Calculated properties

[r2SCAN meta-GGA] LaTi2SbO6 in Cm (remark: doubtful: it includes the strain energy of another functional's geometry): energy of formation = -2.86 eV per atom
[DFT (PBEsol)] MgZnSnSe4 in Ama2: density = 4.705 g/cm³, mean distance to the nearest neighbour = 2.497 Å, lattice constant a = 8.117 Å, lattice constant b = 8.147 Å, lattice constant c = 11.19 Å
[PET-OMat-S (machine-learned potential)] ordered Ta0.5Nb0.5C in P-6m2, under a pressure of 5 GPa, starting symmetry P3m1: enthalpy relative to the P-6m2 structure = 0.000 meV/atom
[PBE+D3(BJ)+SOC] Pb3CGe2 in I-4m2: calculated band gap = 0.00 eV
[DFT (PBEsol)] Ba2BiTaO6 in P4/mmm: energy of formation = -2.49 eV per atom
[optB86b-vdW] 3C-Ag: Poisson's ratio (Hill average) = 0.363, longitudinal speed of sound in a polycrystal = 3.803 km/s, transverse speed of sound in a polycrystal = 1.763 km/s, elastic Debye temperature = 229.5 K [experiment: Poisson's ratio 0.37 (fcc, 298 K), longitudinal speed of sound 3.65 km/s (polycrystal, 295 K), transverse speed of sound 1.59 km/s (polycrystal, 293 K), Debye temperature 226 K (fcc, calorimetric, low-temperature limit)]
[DFT-LDA] CdMn2SnO6 in R3: net moment = 0.79 μB per atom
[DFT-LDA] GeSi6 in R3m, -1% biaxial strain in the (0001) plane: calculated smallest direct gap = 1.397 eV